DFT results

Q: What does r2SCAN give for LiAlO2 in I-42d, no. 122 (I-42d atomic arrangement)?
A: The V/N is 10.0 Å³/atom.
Experiment gives LiAlO2 (P41212) a volume of 10.43 Å³/atom (345 K, diffraction).

Task: estimate the MEAM (force field) result for MnFe2Ni8 in C2/m, no. 12.
Answer: min. optical phonon freq. at Γ (imag. as negative) 143.0 cm-1

Q: What does r2SCAN give for TiSi2O6 in C222, no. 21?
A: The V/N is 15.6 Å³/atom.

Q: What does WC give for Cd3MgSSe3 in P3m1, no. 156?
A: The enthalpy of formation is -0.76 eV atom⁻¹.